When BePbF4 [Pnma, No. 62] (under 2 GPa) is calculated with rev-vdW-DF2, the first-shell Pb bond distance (max.) is 2.478 angstrom and the volume strain εV is -8.625 %. We ran HSE06 on ordered Si0.5Ge0.5O2 [F-43m, No. 216] and found that its theoretical E_gap is 5.8 eV. When HfW2MoN4 [P3m1, No. 156] is calculated with PET-MAD-S 1.6 (machine-learned potential), the Hill-averaged shear modulus GH is 184.9 GPa, the Hill Young's modulus EH is 463.6 GPa, the elastic stiffness constant C11 is 483.3 GPa, the elastic stiffness constant C12 is 196.7 GPa, the elastic stiffness constant C13 is 214.9 GPa and the elastic stiffness constant C33 is 629.3 GPa. We ran PBE+D3(BJ) on TaSnS4 [P-6m2, No. 187] and found that its volume is 20 Å³/atom. We ran HSE06@PBE on KBe2BO3F2 [R32] (+1.6% uniaxial strain along [11-20], other dimensions held) and found that its theoretical E_gap is 8.0 eV. As measured, unstrained KBe2BO3F2 (R32) has an optical gap of 8.43 eV (UV absorption edge). We ran PBEsol on B2 CoFe [Pm-3m] (remark: without LO-TO splitting) and found that its top zone-centre optical mode is 257 1/cm. We ran GFN1-xTB (tight binding) on ordered Ge0.2Si0.8 [R3m, No. 160] (uniaxial strain ε = +1% along [0001]) and found that its hole conductivity effective mass (directional harmonic mean) is 0.275 m₀, its elastic strain energy is 0.926 meV per atom and its applied uniaxial stress (σ > 0 for tension) is 1.328 GPa. When YAl3O6 [R3] is calculated with revPBE, the theoretical smallest valence-to-conduction band gap at the same k-point is 5.134 eV. We ran PBE on InBC [P-6m2, No. 187] and found that its volume is 12 Å³/atom. We ran PBEsol on ZrSi3O8 [Fmm2, No. 42] (-1.5% biaxial strain parallel to (100)) (remark: doubtful) and found that its hole conductivity effective mass (directional harmonic mean) is 2.098 m₀. When CGeSi14 [P-42m] is calculated with PBE, the density is 2.600 g cm⁻³, the mean distance to the closest neighbouring atom is 2.239 angstrom, the a-axis length is 5.350 angstrom, the unit-cell parameter c is 10.66 angstrom and the avg. NN distance at the C site (4 neighbors) is 2.008 angstrom. We ran r2SCAN+D3(BJ) on Pb4C3Ge [P-4m2, No. 115] (+2% biaxial strain parallel to (001)) and found that its theoretical E_gap is 0.0 eV. When zirconium chloride [P2/c, No. 13] is calculated with PET-OMat-S+D3(BJ) (machine-learned potential), the volume is 28 Å³/atom. In experiments on it, the volume is 27.82 Å³/atom (diffraction). When ordered GaSe0.5S0.5 [P-6m2, No. 187] (uniaxial strain ε = +2% along [1-100]) is calculated with PBE+D3(BJ), the volume is 23 Å³/atom. When Si2GeSn [R3m] (+3% biaxial strain in the (10-10) plane, other dimensions held) is calculated with PET-MAD-S 1.6 (machine-learned potential), the elastic strain energy is 21.54 meV per atom and the ⟨σ∥⟩ (tension positive) is 4.392 GPa. When ordered Ge0.5Sn0.25Si0.25O2 [P1, No. 1] (-1.5% biaxial strain parallel to (001)) is calculated with PBE, the theoretical E_gap is 3.3 eV. When Heusler MnCo2Ge is calculated with PW91, the D(E) averaged from about 0.2 eV below to about 0.2 eV above EF is 0.314 states/eV per atom, the mean Fermi velocity ⟨vF⟩ is 5.150 10⁵ m/s, the spin polarization near the Fermi level is 98.49 % and the highest spin moment of any atom is 2.951 Bohr magnetons. Experimentally, it has an ordered moment of 3.25 μB (for Mn, XMCD). When Zr3Si3N8 [R-3m, No. 166] is calculated with PBEsol, the hole conductivity effective mass (directional harmonic mean) is 0.636 m₀. We ran PBE on BaSrTi2O6 [Imm2] (remark: doubtful) and found that its hole conductivity effective mass (directional harmonic mean) is 1.286 m₀. When ordered CoGe0.25Si0.75 [P2_1, No. 4] (under 5 GPa) is calculated with PBE, the volume is 11 Å³/atom. We ran SevenNet-0+D3(BJ) (machine-learned potential) on calcium nitride chloride [P-3m1, No. 164] and found that its elastic stiffness constant C44 is 16.57 GPa. We ran PBEsol on rutile titanium(IV) oxide and found that its a-axis length is 4.594 angstrom, its unit-cell parameter c is 2.943 angstrom, its density is 4.270 g cm⁻³, its mean distance to the closest neighbouring atom is 1.944 angstrom, its shortest bond length from Ti to its first coordination sphere is 1.944 angstrom and its first-shell Ti bond distance (max.) is 1.977 angstrom. Measurements on it find a = 4.59 Å (tP6) and a density of 4.26 g/cm³ (rutile, specific gravity). When SbInS2 [P-6m2] is calculated with HSE03, the theoretical E_gap is 0.0 eV. When Al4HfZrC5 [R3m, No. 160] (+1% biaxial strain parallel to (0001)) is calculated with optB88-vdW, the D(E) averaged from about 0.4 eV below to about 0.4 eV above EF is 0.158 states/eV per atom.